We ran r2SCAN on tetragonal TiVH₄ (P4/mmm) (spin polarization neglected) and found that its volume is 6.6 Å³ per atom.

When C3N (R-3m) is calculated with r2SCAN+rVV10, the volume is 8.2 Å³ per atom.

We ran PBE on hexagonal neptunium diboride (P6/mmm) and found that its density is 13.13 g/cm³, its energy above competing phases is -62 meV/atom, its cohesive energy is 6.32 eV/atom and its states at Fermi level is 0.74 per eV per atom. When NpB2 (P6/mmm) is measured, the density is 12.47 g/cm³ (hexagonal, theoretical density).

We ran r2SCAN+U on monoclinic V₂O₃F (C2/m) and found that its largest atomic moment is 1.47 μB, its magnetisation is 0.55 T and its lead of parallel spins over the best other order is 4.9 meV per magnetic atom.

When monoclinic Rb₂Tl₂Al₃F₁₃ (P2₁/m) is calculated with r2SCAN+rVV10, the formation energy is -3.38 eV per atom.

We ran G0W0 with the Bethe-Salpeter equation (from r2SCAN) on Ca2GeSiN4 (I-4) and found that its computed optical gap by G0W0 and the Bethe-Salpeter equation is 5.16 eV, its energy of the lowest direct exciton by G0W0 and the Bethe-Salpeter equation is 5.16 eV and its computed binding energy of the exciton that the optical gap counts is 0.24 eV.

When monoclinic CuMn₂F₆ (P2) is calculated with r2SCAN+U, the formation energy is -2.56 eV per atom.

When orthorhombic PdHg (Imma) is calculated with r2SCAN, the formation energy is -0.20 eV per atom. Experimentally, PdHg (P4/mmm) has a formation enthalpy of -11.3 kcal/mol, or -0.245 eV/atom.

We ran HSE06 on tetragonal BaNiC₂ (I-4m2) and found that its computed least direct gap is 1.17 eV.

We ran PBE on tetragonal ThIrAs (I4₁md) and found that its formation energy is -1.05 eV per atom.

When cubic ZrPd₃ (Pm-3m) is calculated with r2SCAN, the volume is 16.0 Å³ per atom. Experimentally, ZrPd3 (P63/mmc) has a volume of 15.74 Å³/atom (diffraction).

When monoclinic Be₂MnN₂ (C2/c) is calculated with PBE, the largest atomic moment is 3.39 μB, the magnetisation is 0.00 T and the lead of parallel spins over the best other order is -355 meV per magnetic atom.